Simulation summary

Q: What does r2SCAN+rVV10 give for Ba3AlS4Cl in #62?
A: The computed least direct gap is 3.72 eV.

Q: What does DFT (r2SCAN) give for CaCu3Ge4O12 in Im-3?
A: The computed least direct gap is 2.11 eV.

Q: What does DFT (PBE) give for cubic titanium(IV) oxide in #225?
A: The computed least direct gap is 1.79 eV.
Experimentally, TiO2 (anatase, I41/amd) has a smallest direct gap of 3.5 eV.

Task: estimate the hybrid DFT (HSE06) result for Sr2MnO3F in #129.
Answer: computed least direct gap 2.99 eV and density 5.13 g/cm³

Q: What does hybrid DFT (HSE06) give for Na2MnH2O in Cc?
A: The computed least direct gap is 3.58 eV and the density is 2.61 g/cm³.

Task: estimate the r2SCAN+U result for CdFeF4 in I41.
Answer: computed least direct gap 1.67 eV

Task: estimate the DFT (r2SCAN) result for sodium niobium selenide (NaNbSe2) in #194.
Answer: computed least direct gap 1.31 eV

Task: estimate the hybrid DFT (HSE06) result for actinium tantalum oxide (AcTaO4) in #13.
Answer: computed least direct gap 5.77 eV

Q: What does hybrid DFT (HSE06) give for CuReN2 in P-6m2?
A: The computed least direct gap is 1.39 eV.

Task: estimate the hybrid DFT (HSE06) result for PdSeCl in #12.
Answer: computed least direct gap 1.87 eV

Q: What does hybrid DFT (HSE06) give for SmCrTeO6 in P-31c (remark: 4f levels left out)?
A: The computed least direct gap is 4.73 eV.

Q: What does HSEsol give for Cs2Ag2BrCl5 in I4mm?
A: The computed least direct gap is 0.40 eV, the density is 4.29 g/cm³ and the energy above competing phases is 8 meV/atom.

Q: What does hybrid DFT (HSE06) give for lithium manganese zinc phosphide (LiMn2Zn2P3) in #8?
A: The computed least direct gap is 1.69 eV.

Task: estimate the hybrid DFT (HSE06) result for Na2PdH4 in P4/mmm.
Answer: computed least direct gap 1.90 eV, density 2.84 g/cm³ and energy above competing phases -44 meV/atom

Task: estimate the hybrid DFT (HSE06) result for rubidium platinum hydride (Rb2PtH2) in #139.
Answer: computed least direct gap 2.15 eV

Q: What does hybrid DFT (HSE06) give for magnesium manganese oxide (Mg2MnO3) in #13?
A: The computed least direct gap is 3.97 eV and the density is 4.27 g/cm³.

Task: estimate the r2SCAN+U result for K2NaNi3O6 in P2/m.
Answer: computed least direct gap 2.03 eV

Q: What does DFT (PBE) give for δ-phosphorus(V) nitride?
A: The computed least direct gap is 2.76 eV.

Task: estimate the hybrid DFT (HSE06) result for Ag2S4O13 in C2.
Answer: computed least direct gap 5.12 eV

Task: estimate the hybrid DFT (HSE06) result for chalcopyrite-type zinc silicon diphosphide.
Answer: computed least direct gap 2.00 eV, density 3.38 g/cm³ and energy above competing phases -145 meV/atom
Experiment gives it a smallest direct gap of 2.96 eV (chalcopyrite, 298 K, at Gamma) and a density of 3.39 g/cm³ (X-ray).

Task: estimate the hybrid DFT (HSE06) result for Y3Mg2N4Cl in #164.
Answer: computed least direct gap 0.56 eV

Q: What does DFT (r2SCAN) give for YFO in #161?
A: The computed least direct gap is 2.09 eV.
In the lab, YFeO3 (Pnma) shows a band gap of 2.58 eV.

Task: estimate the DFT (r2SCAN) result for sodium nickel oxide (Na5Ni3O8) in #12.
Answer: computed least direct gap 0.45 eV

Task: estimate the hybrid DFT (HSE06) result for Li2ZnGeSe4 in #82.
Answer: computed least direct gap 2.95 eV
In experiments on Li2ZnGeSe4 (monoclinic, Pc), the band gap is 1.86 eV.

Task: estimate the DFT (PBE) result for Cs2NaSe2 in I4/mmm.
Answer: computed least direct gap 1.18 eV

Q: What does hybrid DFT (HSE06) give for rubidium barium fluoride (RbBaF3) in #161?
A: The computed least direct gap is 7.57 eV, the density is 3.89 g/cm³ and the energy above competing phases is 55 meV/atom.

Task: estimate the DFT (r2SCAN) result for cubic trisilicon tetranitride.
Answer: computed least direct gap 4.05 eV
As measured, it has a band gap of 4.8 eV (cubic spinel, powder, soft X-ray absorption and emission spectroscopy).

Task: estimate the r2SCAN+D4 result for lanthanum actinium molybdenum nitride (LaAcMo2N6) in #6.
Answer: computed least direct gap 1.33 eV

Q: What does r2SCAN+U give for potassium magnesium iron fluoride (KMgFeF6) in #46?
A: The computed least direct gap is 3.94 eV.

Task: estimate the hybrid DFT (HSE06) result for potassium bismuth platinum oxide (KBiPt2O6) in #12.
Answer: computed least direct gap 1.61 eV

Q: What does r2SCAN+rVV10 give for AcZnNS in P63mc?
A: The computed least direct gap is 2.31 eV.

Q: What does HSEsol give for the Cs-Rb-Pt-Au compound Cs2RbPtAu in #156?
A: The computed least direct gap is 1.52 eV, the density is 6.06 g/cm³ and the energy above competing phases is 141 meV/atom.